Relaxed structures from a DFT study of interstitial F in InP (F-43m)

They can include metastable forms and reference structures, such as a clean host or a free molecule. Learned potentials proposed many of the starting structures, and made any amorphous part.

A periodic cell (FIn27P27, charge -1), relaxed in r2SCAN+rVV10:
55
Lattice="-8.8286 0 8.8286 0 8.8286 8.8286 -8.8286 8.8286 0" pbc="T T T"
In -2.939 2.941 0.023
In -5.889 5.888 0.024
In -2.937 0.028 2.94
In -0.02 2.941 2.944
In -8.806 5.89 2.938
In -5.889 8.815 2.943
P -4.413 4.407 4.416
P -7.363 7.361 4.425
P -10.29 10.29 4.43
In -5.891 0.028 5.893
In -8.812 2.941 5.89
In -5.886 5.888 5.888
In -0.021 5.891 5.892
In -8.834 8.82 5.932
In -2.94 8.816 5.89
In -11.769 11.769 5.893
P -10.344 7.305 7.315
P -7.326 10.322 7.327
P -7.363 4.42 7.365
P -4.422 7.363 7.365
P -13.232 10.29 7.372
P -10.289 13.229 7.37
In -5.89 2.942 8.813
In -8.828 5.931 8.83
In -2.937 5.892 8.808
In -17.654 8.83 8.83
In -11.726 8.821 8.827
In -5.931 8.822 8.835
In -8.83 11.724 8.831
P -13.239 13.242 10.229
P -10.292 4.421 10.297
P -7.313 7.305 10.348
P -13.235 7.362 10.297
P -16.185 10.3 10.305
P -10.334 10.325 10.336
P -4.425 10.289 10.292
P -7.365 13.227 10.292
P -10.299 16.183 10.303
In -8.826 8.823 11.727
In -11.77 5.889 11.771
In -11.849 11.849 11.847
In -5.889 11.767 11.771
In -14.626 14.633 11.861
P -10.293 7.362 13.237
P -13.244 10.233 13.247
P -7.368 10.289 13.235
P -16.256 13.241 13.248
P -10.228 13.241 13.239
F -13.243 13.254 13.248
P -13.242 16.267 13.245
In -14.643 11.848 14.644
In -11.862 14.63 14.625
P -10.3 10.299 16.189
P -16.182 16.181 16.187
P -13.245 13.238 16.26

A periodic cell (FIn27P27, charge +1), relaxed in r2SCAN+rVV10 with forces of up to 0.24 eV/Å left:
55
Lattice="-8.8286 0 8.8286 0 8.8286 8.8286 -8.8286 8.8286 0" pbc="T T T"
F -7.331 9.471 2.471
In -2.912 0.026 2.927
In -8.785 5.887 2.939
In -5.883 2.926 2.956
In -3.016 5.904 2.958
In -5.556 8.431 3.337
P -10.227 10.304 4.371
P -4.412 4.37 4.451
P -7.317 7.178 4.583
In -5.873 0.011 5.87
In -8.782 8.837 5.871
In -2.979 8.812 5.894
In -11.707 11.744 5.872
In -5.943 11.782 5.864
In -5.862 5.717 6.058
P -10.284 7.365 7.323
P -13.184 10.266 7.341
P -4.405 7.318 7.397
P -7.336 10.288 7.364
P -10.275 13.234 7.359
P -7.387 4.282 7.495
In -8.843 5.915 8.825
In -11.715 8.831 8.828
In -5.879 8.816 8.842
In -8.812 11.765 8.824
In -3.035 11.798 8.79
In -5.954 14.709 8.8
In -14.528 11.759 8.864
In -11.702 14.728 8.854
P -16.495 10.588 10.029
P -10.447 4.518 10.226
P -13.27 7.356 10.235
P -7.361 7.349 10.303
P -10.272 10.29 10.306
P -4.414 10.296 10.299
P -7.344 13.22 10.306
P -13.172 13.269 10.345
P -10.232 16.217 10.309
In -8.992 3.165 11.734
In -5.87 5.912 11.77
In -8.825 8.817 11.784
In -11.71 11.769 11.778
P -10.337 7.358 13.233
P -16.202 13.269 13.206
P -10.279 13.265 13.248
P -13.22 16.211 13.224
P -13.232 10.339 13.252
P -7.364 10.293 13.252
In -8.847 5.896 14.693
In -8.835 11.773 14.703
In -11.777 14.733 14.699
P -10.403 10.353 16.117
P -13.299 13.277 16.133
P -16.204 16.207 16.148
In -8.954 8.838 17.484

A periodic cell (FIn27P27, atomic moments summing to 0.6 μB), relaxed in r2SCAN+rVV10:
55
Lattice="-8.8286 0 8.8286 0 8.8286 8.8286 -8.8286 8.8286 0" pbc="T T T"
In -5.955 8.894 2.977
In -8.742 11.683 2.996
P -4.41 4.394 4.372
P -7.355 7.266 4.379
P -10.375 10.275 4.382
F -7.362 10.293 4.381
In -8.752 8.902 5.773
In -5.965 11.694 5.772
In -2.962 2.936 5.853
In -5.885 5.86 5.851
P -7.36 4.396 7.327
P -4.417 7.336 7.32
P -10.271 7.358 7.296
P -13.234 10.269 7.329
P -10.301 13.219 7.321
P -7.36 10.282 7.397
In -5.882 2.935 8.777
In -8.865 5.869 8.797
In -2.945 5.877 8.793
In -11.767 8.789 8.794
In -5.884 8.819 8.809
In -8.833 11.77 8.813
P -16.184 10.275 10.192
P -10.259 4.347 10.305
P -7.363 7.33 10.258
P -13.263 7.355 10.29
P -10.303 10.273 10.262
P -4.409 10.283 10.262
P -13.242 13.217 10.268
P -7.35 13.228 10.263
P -10.3 16.164 10.268
In -11.767 5.867 11.7
In -5.879 5.901 11.732
In -8.83 8.814 11.735
In -2.962 8.818 11.733
In -11.751 11.767 11.736
In -5.886 11.762 11.733
In -8.832 14.693 11.733
P -10.307 7.33 13.201
P -13.174 10.278 13.203
P -7.354 10.273 13.209
P -10.299 13.226 13.214
P -16.182 13.304 13.21
P -13.232 16.158 13.215
In -8.834 5.9 14.683
In -11.756 8.819 14.679
In -5.881 8.814 14.681
In -8.829 11.759 14.682
In -11.771 14.703 14.712
P -13.271 13.186 16.117
P -10.306 10.281 16.155
P -16.177 16.157 16.158
In -8.832 8.815 17.606
In -11.77 11.797 17.624
In -14.677 14.701 17.619

A periodic cell (FIn27P27, charge +1), relaxed in r2SCAN+rVV10 with forces of up to 0.35 eV/Å left:
55
Lattice="-8.8286 0 8.8286 0 8.8286 8.8286 -8.8286 8.8286 0" pbc="T T T"
In -0.027 2.972 2.955
In -2.975 5.9 2.986
F -6.283 7.737 3.936
P -4.452 4.406 4.43
P -10.317 10.297 4.396
P -7.61 6.997 4.728
In -2.953 2.941 5.877
In -0.019 5.883 5.863
In -2.977 8.78 5.864
In -8.874 8.886 5.921
In -5.899 5.663 6.095
P -10.269 7.293 7.322
P -4.464 7.332 7.348
P -7.332 10.306 7.336
P -10.308 13.239 7.338
P -13.235 10.284 7.355
P -7.461 4.278 7.471
In -11.681 8.825 8.745
In -2.967 5.873 8.801
In -5.908 8.819 8.83
In -0.029 8.788 8.768
In -14.716 11.726 8.848
In -8.807 11.791 8.792
In -2.98 11.759 8.83
In -8.865 5.86 8.89
P -13.156 7.339 10.198
P -10.368 4.401 10.327
P -7.372 7.349 10.298
P -16.275 10.29 10.274
P -10.28 10.315 10.264
P -4.441 10.287 10.302
P -13.251 13.228 10.29
P -7.34 13.247 10.283
P -10.331 16.179 10.271
In -14.3 9.239 11.35
In -8.839 8.841 11.749
In -11.7 11.834 11.744
In -8.912 14.647 11.692
In -5.882 5.892 11.752
In -2.955 8.825 11.758
In -5.904 11.765 11.773
P -10.301 7.364 13.226
P -7.369 10.288 13.235
P -16.195 13.26 13.217
P -13.25 16.185 13.228
P -13.162 10.386 13.253
P -10.296 13.244 13.283
In -5.881 8.838 14.696
In -8.868 11.703 14.714
In -14.735 11.804 14.681
In -11.823 14.706 14.707
P -16.192 16.183 16.142
P -10.366 10.264 16.182
P -13.265 13.231 16.185
In -14.738 14.734 17.621

A periodic cell (FIn27P27, charge +1), relaxed in r2SCAN+rVV10 with forces of up to 0.36 eV/Å left:
55
Lattice="-8.8286 0 8.8286 0 8.8286 8.8286 -8.8286 8.8286 0" pbc="T T T"
In -5.903 5.925 0.028
In -2.944 2.953 0.08
In -8.835 8.852 0.061
In -5.916 8.707 2.838
In -5.897 2.973 2.979
In -8.834 5.889 2.964
In -2.942 5.882 2.965
In -11.781 8.838 2.986
In -8.838 11.775 2.997
P -4.416 4.434 4.442
P -7.345 7.35 4.427
P -10.318 10.314 4.45
In -5.901 0.027 5.921
In -8.819 2.958 5.916
In -2.955 2.972 5.919
In -5.881 5.9 5.917
In -0.131 6.03 5.923
In -8.848 8.823 5.86
In -2.938 8.859 6.022
In -6.297 12.191 6.289
P -10.278 7.318 7.338
P -7.34 4.414 7.387
P -4.43 7.365 7.412
P -7.364 10.248 7.384
P -13.241 10.309 7.38
P -10.322 13.276 7.389
In -8.813 5.89 8.847
In -11.751 8.811 8.775
In -8.813 11.796 8.81
In -5.871 8.834 8.907
In -14.702 11.777 8.86
In -11.788 14.727 8.889
P -10.201 10.24 10.205
P -10.278 4.428 10.339
P -13.194 7.322 10.259
P -7.338 7.329 10.341
P -16.175 10.321 10.35
P -7.36 13.25 10.312
P -10.309 16.199 10.346
P -4.42 10.315 10.356
P -13.238 13.222 10.356
In -11.575 11.775 11.613
In -8.789 8.834 11.787
In -14.697 14.711 11.835
P -12.955 10.045 12.915
P -10.379 7.456 13.23
P -7.36 10.314 13.269
P -10.296 13.22 13.255
P -16.329 13.382 13.283
P -13.255 16.2 13.286
F -14 11.318 13.399
In -11.781 14.71 14.696
P -16.21 16.219 16.22
P -10.288 10.341 16.251
P -13.212 13.28 16.258

A periodic cell (FIn64P64, charge -1), relaxed in r2SCAN+rVV10:
129
Lattice="-11.7714 0 11.7714 0 11.7714 11.7714 -11.7714 11.7714 0" pbc="T T T"
In -5.883 5.884 0.022
In -8.834 8.833 0.024
In -2.946 0 2.946
P -4.411 4.412 4.412
P -7.358 7.357 4.414
P -10.302 10.304 4.412
P -13.242 13.244 4.415
In -5.88 0.029 5.88
In -5.884 5.886 5.884
In -0.023 5.884 5.883
In -14.691 8.834 5.88
In -8.831 8.832 5.884
In -11.773 11.775 5.891
In -14.713 14.716 5.891
In -8.833 14.696 5.883
P -7.357 4.414 7.358
P -10.301 7.357 7.357
P -4.413 7.357 7.358
P -13.239 10.309 7.362
P -7.357 10.301 7.358
P -16.175 13.248 7.363
P -10.309 13.239 7.362
P -13.247 16.176 7.363
In -8.834 0.029 8.834
In -14.694 5.884 8.831
In -8.831 5.886 8.831
In -11.774 8.832 8.83
In -5.884 8.832 8.831
In -0.024 8.834 8.834
In -14.732 11.755 8.848
In -8.831 11.775 8.831
In -17.655 14.715 8.831
In -11.76 14.727 8.848
In -5.883 14.697 8.831
In -14.713 17.656 8.832
P -10.304 4.413 10.303
P -13.24 7.362 10.309
P -7.357 7.357 10.302
P -16.223 10.263 10.263
P -10.304 10.303 10.304
P -4.412 10.305 10.303
P -19.124 13.249 10.311
P -13.245 13.24 10.296
P -7.362 13.24 10.309
P -16.182 16.182 10.305
P -10.272 16.213 10.272
P -13.248 19.124 10.312
In -11.768 0 11.768
In -14.717 2.95 11.768
In -11.773 5.895 11.772
In -8.831 8.832 11.774
In -14.731 8.85 11.755
In -17.639 11.755 11.754
In -11.778 11.777 11.778
In -5.892 11.776 11.772
In -20.595 14.717 11.773
In -14.71 14.707 11.777
In -8.848 14.728 11.759
In -11.759 17.639 11.758
In -17.655 17.656 11.774
In -14.714 20.598 11.772
P -13.243 4.417 13.243
P -16.177 7.363 13.246
P -10.309 7.363 13.24
P -19.124 10.309 13.247
P -13.243 10.294 13.243
P -7.362 10.31 13.239
P -22.071 13.244 13.244
P -16.191 13.239 13.242
P -10.296 13.24 13.245
P -4.414 13.244 13.243
P -19.124 16.177 13.24
P -13.243 16.187 13.243
P -7.363 16.176 13.247
P -16.175 19.124 13.239
P -10.311 19.123 13.248
P -13.242 22.073 13.243
In -11.769 2.949 14.717
In -14.714 5.895 14.714
In -8.833 5.884 14.693
In -17.656 8.832 14.712
In -11.756 8.85 14.731
In -5.881 8.835 14.691
In -20.594 11.775 14.713
In -14.708 11.777 14.708
In -8.848 11.756 14.732
In -17.639 14.728 14.727
In -11.778 14.708 14.709
In -5.892 14.716 14.713
In -14.729 17.639 14.728
In -8.831 17.656 14.713
In -11.772 20.597 14.713
P -19.127 19.13 16.107
P -13.246 7.362 16.177
P -16.182 10.303 16.183
P -10.264 10.264 16.223
P -19.124 13.24 16.178
P -13.242 13.239 16.191
P -7.363 13.248 16.175
P -22.07 16.188 16.188
P -16.216 16.214 16.215
P -10.304 16.181 16.181
P -13.238 19.123 16.175
P -16.187 22.071 16.187
In -11.755 11.756 17.639
In -14.728 14.729 17.637
In -14.713 8.832 17.656
In -17.655 11.775 17.655
In -8.831 14.715 17.655
In -17.731 17.734 17.729
In -11.774 17.656 17.655
In -20.518 20.523 17.74
P -13.247 10.31 19.125
P -16.178 13.24 19.124
P -10.311 13.249 19.123
P -19.13 16.113 19.129
P -13.24 16.177 19.123
P -22.151 19.129 19.131
F -19.129 19.142 19.13
P -16.107 19.129 19.125
P -19.129 22.159 19.128
In -20.53 17.732 20.529
In -17.742 20.521 20.515
In -14.714 11.776 20.594
In -11.773 14.717 20.594
P -13.243 13.244 22.071
P -16.188 16.189 22.07
P -22.07 22.071 22.07
P -19.132 19.128 22.151

A periodic cell (FIn64P64, charge +1), relaxed in r2SCAN+rVV10 with forces of up to 0.25 eV/Å left:
129
Lattice="-11.7714 0 11.7714 0 11.7714 11.7714 -11.7714 11.7714 0" pbc="T T T"
In -2.949 2.942 0.01
In -0.007 2.945 2.949
In -14.717 11.769 2.948
In -5.888 2.932 2.955
In -2.943 5.902 2.979
F -6.291 7.744 3.947
P -4.434 4.417 4.433
P -10.298 10.301 4.409
P -13.244 13.239 4.416
P -7.611 7.011 4.747
In -14.705 8.829 5.886
In -2.943 8.796 5.875
In -17.648 11.763 5.892
In -11.771 11.78 5.889
In -14.707 14.709 5.889
In -11.761 17.652 5.891
In -8.883 8.887 5.963
In -5.882 5.671 6.106
P -10.293 7.318 7.373
P -4.434 7.341 7.358
P -13.222 10.288 7.355
P -7.322 10.312 7.353
P -16.172 13.23 7.362
P -10.29 13.243 7.353
P -13.239 16.183 7.357
P -7.416 4.275 7.494
In -14.709 5.885 8.826
In -17.636 8.836 8.817
In -11.739 8.833 8.819
In -5.886 8.821 8.845
In -0.009 8.822 8.825
In -14.689 11.769 8.822
In -8.811 11.787 8.825
In -2.949 11.768 8.835
In -11.763 14.715 8.825
In -14.708 17.651 8.832
In -8.841 5.864 8.89
In -17.626 14.639 8.899
P -10.318 4.389 10.336
P -13.184 7.334 10.264
P -7.352 7.35 10.313
P -16.165 10.301 10.297
P -10.272 10.3 10.288
P -4.417 10.297 10.308
P -19.15 13.217 10.321
P -13.226 13.24 10.299
P -7.338 13.247 10.298
P -16.176 16.177 10.308
P -10.292 16.186 10.297
P -13.247 19.125 10.302
In -14.607 8.841 11.686
In -17.645 11.796 11.741
In -8.833 20.569 11.737
In -11.774 5.873 11.803
In -8.823 8.829 11.777
In -11.732 11.784 11.758
In -5.887 11.769 11.78
In -20.599 14.704 11.793
In -14.693 14.715 11.768
In -8.812 14.719 11.759
In -11.776 17.65 11.759
In -17.647 17.65 11.778
In -14.716 20.596 11.775
In -11.78 23.538 11.777
P -16.083 7.357 13.146
P -10.292 7.353 13.246
P -19.17 10.334 13.202
P -13.209 10.314 13.229
P -7.354 10.294 13.25
P -16.168 13.24 13.237
P -10.274 13.252 13.241
P -19.123 16.181 13.245
P -13.229 16.182 13.248
P -7.328 16.192 13.235
P -16.18 19.123 13.247
P -10.304 19.128 13.238
P -13.247 22.067 13.248
P -13.266 4.415 13.265
P -22.082 13.235 13.253
P -4.417 13.24 13.251
In -17.236 9.242 14.303
In -11.753 8.837 14.708
In -20.602 11.804 14.74
In -8.823 11.767 14.717
In -14.614 11.852 14.703
In -17.636 14.725 14.705
In -11.751 14.715 14.706
In -8.907 17.568 14.659
In -20.59 17.658 14.717
In -14.706 17.655 14.712
In -17.65 20.597 14.716
In -11.778 20.598 14.715
P -13.221 7.36 16.186
P -10.293 10.297 16.192
P -16.09 10.393 16.193
P -7.353 13.23 16.194
P -19.12 13.268 16.18
P -13.192 13.273 16.209
P -22.07 16.187 16.181
P -16.174 16.186 16.186
P -10.31 16.154 16.223
P -19.12 19.126 16.187
P -13.236 19.124 16.187
P -16.18 22.065 16.19
In -17.654 11.81 17.643
In -11.776 11.743 17.669
In -20.601 14.729 17.659
In -14.708 14.721 17.659
In -8.845 14.656 17.677
In -11.791 17.648 17.666
In -17.648 17.659 17.654
In -20.591 20.596 17.656
P -13.267 10.282 19.13
P -16.175 13.247 19.129
P -19.119 16.188 19.125
P -13.24 16.173 19.142
P -22.071 19.133 19.127
P -16.173 19.125 19.126
P -19.123 22.067 19.131
P -10.319 13.207 19.153
In -17.647 14.723 20.597
In -11.777 14.7 20.616
In -20.603 17.653 20.585
In -20.601 23.519 20.608
P -19.121 19.131 22.044
P -13.254 13.235 22.083
P -16.177 16.189 22.074
P -22.084 22.059 22.078
In -17.657 17.677 23.514

A periodic cell (FIn64P64, charge +1), relaxed in r2SCAN+rVV10 with forces of up to 0.26 eV/Å left:
129
Lattice="-11.7714 0 11.7714 0 11.7714 11.7714 -11.7714 11.7714 0" pbc="T T T"
In -2.942 5.876 2.935
In -8.844 11.786 2.94
P -4.407 4.406 4.408
P -7.342 7.341 4.385
P -10.303 10.3 4.401
P -13.243 13.244 4.404
In -8.82 8.82 5.841
In -5.88 5.877 5.873
In -2.931 8.828 5.922
In -17.65 11.767 5.885
In -11.77 11.776 5.871
In -5.923 11.781 5.894
In -14.71 14.708 5.883
In -11.776 17.654 5.902
P -7.348 4.403 7.345
P -10.277 7.332 7.305
P -13.241 10.3 7.339
P -7.346 10.277 7.322
P -10.311 13.256 7.345
P -4.415 7.345 7.355
P -16.179 13.236 7.358
P -13.249 16.178 7.361
In -8.774 11.799 8.747
In -8.83 0.005 8.836
In -8.821 5.881 8.807
In -17.664 8.839 8.837
In -11.753 8.808 8.753
In -5.879 8.83 8.819
In -14.703 11.765 8.82
In -2.957 11.785 8.83
In -17.652 14.708 8.824
In -11.78 14.714 8.834
In -14.716 17.649 8.833
In -8.834 17.658 8.83
In -11.772 20.594 8.842
P -13.204 7.292 10.205
P -10.186 10.246 10.16
P -10.292 4.414 10.283
P -7.343 7.343 10.279
P -16.177 10.311 10.313
P -4.418 10.301 10.292
P -19.122 13.244 10.303
P -13.238 13.217 10.317
P -7.354 13.242 10.282
P -16.178 16.165 10.303
P -10.303 16.18 10.299
P -13.25 19.123 10.3
In -14.739 8.686 11.627
In -11.571 11.769 11.578
In -8.794 8.825 11.748
In -8.836 2.944 11.763
In -11.771 5.869 11.753
In -5.875 5.887 11.758
In -2.946 8.832 11.767
In -17.674 11.765 11.787
In -5.885 11.777 11.759
In -0.008 11.776 11.766
In -14.701 14.713 11.789
In -8.823 14.712 11.758
In -5.893 17.644 11.754
In -11.77 17.659 11.763
In -8.842 20.593 11.763
P -12.943 10.027 12.886
P -13.245 4.418 13.23
P -16.179 7.344 13.226
P -10.341 7.406 13.205
P -19.153 10.303 13.238
P -7.356 10.303 13.231
P -10.297 13.219 13.225
P -4.414 13.243 13.231
P -22.079 13.251 13.234
P -16.318 13.368 13.247
P -13.251 16.2 13.242
P -7.351 16.172 13.231
P -19.201 16.262 13.217
P -16.193 19.133 13.236
P -10.302 19.121 13.242
P -13.247 22.074 13.235
F -13.987 11.285 13.396
In -11.778 2.951 14.707
In -8.883 5.947 14.706
In -17.679 8.82 14.662
In -5.89 8.835 14.709
In -8.813 11.773 14.707
In -2.945 11.775 14.705
In -11.777 14.716 14.668
In -5.879 14.71 14.707
In -17.779 14.838 14.725
In -8.826 17.643 14.696
In -14.73 17.67 14.715
In -11.777 20.602 14.701
In -11.741 8.813 14.81
In -15.126 12.183 15.094
P -13.264 7.352 16.201
P -16.226 10.257 16.208
P -10.291 10.33 16.21
P -7.347 13.237 16.182
P -19.15 13.262 16.185
P -13.219 13.295 16.239
P -22.089 16.21 16.17
P -16.208 16.209 16.191
P -10.295 16.156 16.157
P -13.245 19.129 16.176
P -19.151 19.15 16.177
P -16.186 22.072 16.177
In -8.822 14.707 17.647
In -11.763 17.645 17.614
In -14.718 20.601 17.645
In -11.777 11.766 17.7
In -20.624 14.742 17.651
In -14.726 14.775 17.692
In -17.683 17.685 17.657
In -20.598 20.607 17.679
P -16.193 13.248 19.111
P -10.296 13.25 19.132
P -19.138 16.194 19.122
P -13.224 16.199 19.118
P -22.077 19.131 19.133
P -16.199 19.146 19.123
P -19.127 22.082 19.138
P -13.248 10.301 19.151
In -14.735 17.637 20.549
In -17.665 14.724 20.587
In -11.776 14.718 20.597
P -13.247 13.248 22.063
P -16.183 16.186 22.052
P -19.131 19.128 22.071
P -22.075 22.074 22.071
In -14.719 14.719 23.532

A periodic cell (FIn27P27, charge +1), relaxed in HSE06 with forces of up to 0.48 eV/Å left:
55
Lattice="-8.8286 0 8.8286 0 8.8286 8.8286 -8.8286 8.8286 0" pbc="T T T"
In -0.022 2.963 2.955
In -2.974 5.896 2.974
F -6.302 7.737 3.931
P -4.453 4.407 4.428
P -10.315 10.29 4.398
P -7.621 7.005 4.729
In -2.951 2.941 5.874
In -2.975 8.786 5.864
In -8.885 8.886 5.935
In -5.897 5.675 6.086
P -10.281 7.306 7.336
P -13.241 10.285 7.345
P -7.335 10.306 7.335
P -10.305 13.24 7.336
P -4.455 7.328 7.35
P -7.447 4.29 7.457
In -11.692 8.835 8.749
In -2.959 5.872 8.807
In -5.907 8.817 8.827
In -0.028 8.793 8.785
In -14.713 11.74 8.835
In -8.813 11.788 8.796
In -2.976 11.76 8.828
In -8.864 5.859 8.88
P -13.16 7.35 10.199
P -10.356 4.396 10.324
P -7.375 7.346 10.292
P -16.255 10.299 10.27
P -10.277 10.309 10.27
P -4.441 10.288 10.299
P -13.251 13.23 10.292
P -7.342 13.249 10.28
P -10.325 16.174 10.283
In -14.309 9.233 11.354
In -11.705 11.826 11.742
In -8.912 14.637 11.696
In -5.89 5.892 11.753
In -8.836 8.833 11.755
In -2.96 8.824 11.758
In -5.907 11.765 11.772
P -10.309 7.358 13.227
P -7.373 10.291 13.239
P -13.168 10.379 13.241
P -16.196 13.253 13.221
P -13.249 16.177 13.23
P -10.3 13.234 13.273
In -8.844 5.887 14.693
In -5.887 8.831 14.693
In -8.869 11.709 14.718
In -14.728 11.802 14.682
In -11.807 14.708 14.706
P -10.358 10.262 16.185
P -13.258 13.236 16.181
P -16.196 16.186 16.154
In -14.732 14.736 17.62

A periodic cell (FIn27P27, charge -1), relaxed in HSE06:
55
Lattice="-8.8286 0 8.8286 0 8.8286 8.8286 -8.8286 8.8286 0" pbc="T T T"
In 0.001 0.002 0.002
In -2.942 2.943 0.017
In -5.889 5.888 0.019
In -2.939 0.023 2.942
In -0.016 2.943 2.945
In -8.811 5.888 2.941
In -2.943 5.886 2.945
In -5.887 8.818 2.944
P -4.414 4.408 4.418
P -7.358 7.356 4.418
P -10.293 10.293 4.423
In -5.889 0.023 5.891
In -8.814 2.944 5.888
In -5.886 5.886 5.888
In -0.018 5.889 5.891
In -8.832 8.821 5.918
In -2.943 8.819 5.888
In -11.77 11.77 5.89
P -10.332 7.319 7.328
P -7.338 10.313 7.34
P -7.359 4.414 7.362
P -4.415 7.356 7.361
P -13.238 10.294 7.366
P -10.295 13.235 7.364
In -5.887 2.943 8.816
In -8.829 5.919 8.83
In -2.939 5.889 8.813
In -11.741 8.822 8.828
In -5.917 8.823 8.833
In -8.829 11.74 8.831
P -13.239 13.24 10.232
P -10.297 4.413 10.3
P -7.324 7.319 10.336
P -13.24 7.356 10.302
P -16.184 10.299 10.304
P -10.32 10.313 10.323
P -4.418 10.293 10.297
P -7.36 13.234 10.298
P -10.299 16.182 10.304
In -8.826 8.823 11.742
In -11.841 11.845 11.841
In -5.887 11.77 11.772
In -14.631 14.637 11.856
P -10.299 7.357 13.244
P -13.243 10.236 13.245
P -7.362 10.294 13.241
P -10.23 13.239 13.241
F -13.242 13.255 13.247
P -13.242 16.263 13.245
P -16.254 13.239 13.25
In -14.648 11.842 14.649
In -11.857 14.635 14.632
P -10.299 10.299 16.187
P -16.184 16.182 16.188
P -13.247 13.238 16.258

A periodic cell (FIn27P27, charge +1), relaxed in DD-RSH-CAM with forces of up to 0.46 eV/Å left:
55
Lattice="-8.8286 0 8.8286 0 8.8286 8.8286 -8.8286 8.8286 0" pbc="T T T"
In -0.018 2.964 2.96
In -2.965 5.893 2.967
F -6.335 7.742 3.912
P -4.457 4.415 4.417
P -10.32 10.294 4.395
P -7.615 7.027 4.718
In -2.956 2.949 5.865
In -0.019 5.882 5.875
In -2.964 8.783 5.866
In -8.887 8.9 5.938
In -5.897 5.69 6.074
P -10.28 7.313 7.334
P -13.24 10.292 7.342
P -7.329 10.307 7.339
P -10.308 13.232 7.342
P -7.446 4.301 7.449
P -4.45 7.331 7.35
In -2.954 5.873 8.809
In -11.701 8.837 8.75
In -5.904 8.814 8.828
In -0.026 8.792 8.794
In -14.716 11.746 8.828
In -8.814 11.785 8.803
In -2.974 11.756 8.83
In -8.862 5.863 8.878
P -13.164 7.345 10.2
P -10.348 4.392 10.32
P -7.372 7.346 10.295
P -16.249 10.3 10.275
P -10.284 10.31 10.271
P -4.441 10.285 10.3
P -13.245 13.225 10.288
P -7.337 13.25 10.28
P -10.323 16.174 10.289
In -14.325 9.21 11.374
In -5.889 5.884 11.749
In -8.908 14.632 11.697
In -8.838 8.83 11.751
In -2.967 8.819 11.762
In -11.714 11.817 11.753
In -5.909 11.76 11.771
P -10.302 7.352 13.227
P -7.373 10.284 13.234
P -13.175 10.367 13.248
P -16.196 13.257 13.227
P -13.258 16.176 13.23
P -10.299 13.23 13.275
In -5.888 8.832 14.696
In -8.864 11.706 14.719
In -14.725 11.806 14.686
In -11.802 14.714 14.701
P -10.351 10.262 16.189
P -13.249 13.237 16.18
P -16.197 16.186 16.153
In -14.73 14.733 17.613

A periodic cell (FIn27P27, charge -1), relaxed in DD-RSH-CAM:
55
Lattice="-8.8286 0 8.8286 0 8.8286 8.8286 -8.8286 8.8286 0" pbc="T T T"
In 0.001 0.002 0.002
In -2.942 2.942 0.018
In -5.889 5.888 0.02
In -2.939 0.024 2.941
In -0.017 2.943 2.945
In -8.81 5.888 2.94
In -2.942 5.886 2.944
In -5.887 8.817 2.944
P -4.414 4.408 4.418
P -7.359 7.357 4.42
P -10.292 10.292 4.424
In -5.889 0.024 5.891
In -8.814 2.943 5.888
In -5.887 5.886 5.888
In -0.019 5.89 5.891
In -8.832 8.821 5.922
In -2.942 8.818 5.889
In -11.77 11.769 5.891
P -10.338 7.313 7.322
P -7.332 10.318 7.334
P -7.361 4.416 7.363
P -4.417 7.358 7.362
P -13.236 10.293 7.368
P -10.294 13.234 7.366
In -5.888 2.943 8.815
In -8.829 5.923 8.83
In -2.939 5.89 8.812
In -11.737 8.822 8.828
In -5.921 8.822 8.833
In -8.83 11.736 8.831
P -13.239 13.24 10.23
P -10.296 4.415 10.299
P -7.318 7.313 10.342
P -13.239 7.358 10.301
P -16.184 10.299 10.304
P -10.326 10.319 10.329
P -4.42 10.292 10.296
P -7.361 13.233 10.297
P -10.299 16.183 10.304
In -8.826 8.822 11.739
In -11.847 11.85 11.846
In -5.888 11.769 11.772
In -14.625 14.632 11.862
P -10.298 7.358 13.243
P -13.243 10.234 13.245
P -7.364 10.293 13.24
P -16.256 13.24 13.25
P -10.229 13.24 13.241
F -13.242 13.254 13.247
P -13.242 16.264 13.245
In -14.642 11.848 14.644
In -11.862 14.629 14.626
P -10.299 10.299 16.187
P -16.184 16.182 16.188
P -13.246 13.239 16.26
